Simulation summary

| Formula | Symmetry | Case | Functional | Remark | Result | measured |
|---|---|---|---|---|---|---|
| Ge7Si5 | C2 | - | DFT-PBEsol | - | calculated minimum direct band gap 0.560 eV | - |
| Co2Ni2SiGe3 | Pm | -1% uniaxial strain along [010] | DFT-PBE | - | electronic DOS in a window of about ±0.2 eV centered on the Fermi energy 0.381 states/eV per atom | - |
| InGaO3 | I4/mcm | - | DFT-PBEsol | - | electron effective mass 0.14 m₀ | - |
| WC-type hafnium(III) nitride | - | at 5 GPa | DFT-r2SCAN | doubtful: it includes the strain energy of another functional's geometry | enthalpy relative to the P63/mmc phase 398.4 meV/atom | - |
| Ti3ReS7Te | P3m1 | - | rVV10 | - | mean atomic volume 20.0 Å^3/atom | - |
| lead zirconate titanate 50/50 | I4mm | - | DFT-PBEsol | - | lowest ω_opt(Γ) (< 0 if imaginary) -25.32 cm^-1; orientationally averaged electronic relative permittivity εr,∞ 6.875; long-wavelength refractive index n∞ averaged over polarisation directions 2.622; refractive index difference ne − no -0.061 | PbZr0.5Ti0.5O3 (alloy, P4mm): refractive index = 2.54 (film, ellipsometry at 633 nm); PbZr0.5Ti0.5O3 (perovskite, P4mm): electronic permittivity = 5.64 (film, spectroscopic ellipsometry) |
| zincite (zinc monoxide) | - | -2.4% biaxial strain in the (0001) plane | DFT-PBE | without LO-TO splitting | maximum zone-center phonon frequency (no LO-TO splitting) 566 cm^-1 | unstrained ZnO (P63mc): highest zone-centre phonon = 551.7 cm⁻¹ (single crystal, 10 K, inelastic neutron scattering) |
| Pd3Bi2Se2 | C2/m | +3% biaxial strain in the (010) plane | DFT-PBEsol | - | lattice constant a 12.05 Å; b-axis lattice constant 8.175 Å; unit cell dimension c 8.638 Å; crystal density 9.636 g cm⁻³; average nearest-neighbor distance 2.567 Å; minimum distance from Bi to its nearest neighbors 2.805 Å | Pd3Bi2Se2 (C2/m): a = 11.748, b = 8.433, c = 8.422 Å (293 K, X-ray powder diffraction, on the paper's own axes) |